Simulation summary

DFT-PBEsol predicts that Mg$_{2}$Zn$_{2}$Se$_{3}$Te (space group P3m1) has a Voigt–Reuss–Hill shear modulus of 17.94 GPa, an aggregate Young's modulus Y (VRH) of 48.15 GPa, an elastic stiffness constant C$_{11}$ of 75.42 GPa, an elastic stiffness constant C$_{12}$ of 38.56 GPa and an elastic stiffness constant C$_{13}$ of 33.55 GPa.
DFT-PBEsol predicts that CrN (space group P6$_{3}$/mmc) (-3% [1$\bar{1}$00] uniaxial strain) has a mean atomic volume of 7.7 Å³ per atom. Experimentally, unstrained CrN (Fm-3m) has a volume of 8.92 Å³/atom (diffraction).